DFT results

tetragonal HfLu<sub>2</sub>Au in P4/mmm by MS-B86bl → average DOS within approximately ±0.2 eV of the Fermi level 0.833 states/eV per atom, average band velocity magnitude at E<sub>F</sub> 3.485 10⁵ m/s
Lu2Ru3Pt in R-3m, on the lattice of La2Ru3Pt by r2SCAN meta-GGA → lowest optical-branch frequency at the BZ center (negative for an imaginary mode) 17.53 cm^-1
CuAu-ordered CuInSe<sub>2</sub> by PET-OMAD-S+D3(BJ) (machine-learned potential) → mean atomic volume 23 Å³ per atom [lab value: CuInSe2 (I-42d): volume = 24.26 Å³/atom (diffraction)]
orthorhombic YRhIn<sub>2</sub> in Cmcm, +1.6% (100) biaxial strain by HSE06 hybrid DFT → mean atomic volume 22 Å³ per atom
La2Hf2O7 in Fd-3m, on the lattice of Lu2Hf2O7 by r2SCAN meta-GGA → calculated energy gap 4.8 eV [lab value: La2Hf2O7 (Fd-3m): band gap = 5.6 eV (film, photoconductivity)]
monoclinic Hf<sub>4</sub>TaNbC<sub>6</sub> in C2/m by PET-OMat-S (machine-learned potential) → K<sub>0</sub> 250 GPa
tetragonal Sr<sub>2</sub>SeH<sub>2</sub> in I4/mmm by GGA-PBEsol → electron band mass 0.40 m_0
rhombohedral Ge<sub>7</sub>Si<sub>3</sub> in R3m by Tersoff (force field) → C44 51.13 GPa, polycrystalline Poisson's ratio ν (Hill average) 0.218, empirically estimated Vickers hardness 8.580 GPa, longitudinal acoustic velocity (polycrystalline average) 5.910 km/s, aggregate shear-wave velocity V<sub>S</sub> 3.548 km/s, Debye temperature derived from elastic moduli 418.3 K
rhombohedral Ti<sub>2</sub>AgAl<sub>3</sub> in R-3m by DFT-LDA (remark: doubtful: it includes the strain energy of another functional's geometry) → ΔH<sub>f</sub> -0.3 eV atom⁻¹
V4FeW3 in Im-3m by HSE06 hybrid DFT → calculated energy gap 0.0 eV
orthorhombic LaScC in Pmmn by r2SCAN meta-GGA (remark: doubtful) → orientationally averaged unscreened plasma frequency 1.831 eV
hexagonal LaIrGe in P6<sub>3</sub>/mmc by MACE-MPA-0 (machine-learned potential) (remark: without LO-TO splitting) → ω<sub>max</sub>(Γ) 208 cm^-1
orthorhombic Nb<sub>11</sub>Ru in Immm by r²SCAN+rVV10 → average DOS within approximately ±0.4 eV of the Fermi level 1.068 states/eV per atom
orthorhombic Mo<sub>2</sub>N in Pmmn by GGA-PBEsol → average DOS within approximately ±0.4 eV of the Fermi level 0.415 states/eV per atom
beta-BeO, +3% axial strain in the [100] direction by GGA-PBEsol → total energy per atom referenced to zero strain 5.310 meV per atom, uniaxial stress σ (positive in tension) 8.076 GPa
inverse Heusler Mn2FeAl in F-43m by MACE-MPA-0 (machine-learned potential) → ΔH<sub>f</sub> -0.2 eV atom⁻¹
tetragonal SiSe<sub>2</sub> in I4/mcm by rev-vdW-DF2 → energy relative to the I-42d phase 37.04 meV per atom
CdTlF6 in R-3 by r2SCAN meta-GGA (remark: doubtful) → unit cell dimension a 5.565 Å, lattice parameter c 14.95 Å
trigonal Cd<sub>3</sub>Zn<sub>5</sub>S<sub>8</sub> in P3m1 by GGA-PBEsol (remark: without LO-TO splitting) → ω<sub>max</sub>(Γ) 341 cm^-1
cubic HfNbCr<sub>4</sub> in F-43m by DFT-LDA (remark: doubtful: it includes the strain energy of another functional's geometry) → ΔH<sub>f</sub> -0.1 eV atom⁻¹
monoclinic Ag<sub>2</sub>ZnGeSeTe<sub>3</sub> in Cm by optB88-vdW → mean atomic volume 31 Å³ per atom
Lu3CuO6 in P-1 by GGA-PBEsol → calculated energy gap 0.4 eV
AlInWO6 in P312, +2% biaxial strain in the (10-10) plane, other dimensions held by r²SCAN+D3(BJ) → calculated energy gap 2.6 eV
monoclinic Sr<sub>2</sub>WO<sub>5</sub> in C2/c, +2.4% (001) biaxial strain by HSE06 hybrid DFT → unit cell dimension a 11.65 Å, b-axis lattice constant 5.838 Å, lattice parameter c 7.674 Å, ρ<sub>calc</sub> 5.976 g/cc, ⟨d<sub>NN</sub>⟩ 2.065 Å, smallest first-neighbour distance of tungsten 1.915 Å
Pb3Si4 in R-3m by HSE06 hybrid DFT → calculated energy gap 0.0 eV
trigonal Hf<sub>2</sub>Ta<sub>3</sub>VC<sub>6</sub> in P-3m1 by SCAN → average DOS within approximately ±0.4 eV of the Fermi level 0.309 states/eV per atom
hexagonal TiAl in P-6m2 by HSE06 hybrid DFT → average DOS within approximately ±0.2 eV of the Fermi level 0.782 states/eV per atom, average band velocity magnitude at E<sub>F</sub> 4.741 10⁵ m/s
tetragonal CaGd<sub>2</sub>InS in P4/mmm by PBEsol+SOC (remark: not the ground state) → average DOS within approximately ±0.2 eV of the Fermi level 1.193 states/eV per atom, max. atomic spin moment m<sub>s</sub> 6.760 μ_B, maximum absolute local orbital moment 0.150 μ_B
rhombohedral Nb<sub>2</sub>WB<sub>6</sub> in R-3m, constrained to the Mo<sub>2</sub>WB<sub>6</sub> lattice by HISS → calculated energy gap 0.0 eV
tetragonal Zr<sub>4</sub>PtAu in P4/mmm by rev-vdW-DF2 → average DOS within approximately ±0.4 eV of the Fermi level 0.679 states/eV per atom
monoclinic SO<sub>3</sub> in P2<sub>1</sub>/c by optB88-vdW → mean atomic volume 12 Å³ per atom [lab value: volume = 13.78 Å³/atom (diffraction)]
rhombohedral Be<sub>3</sub>ZnS<sub>3</sub>Se in R3m by r2SCAN meta-GGA → lowest optical-branch frequency at the BZ center (negative for an imaginary mode) 70.93 cm^-1, lattice thermal conductivity perpendicular to the c axis at 300 K 31.22 W/(m K)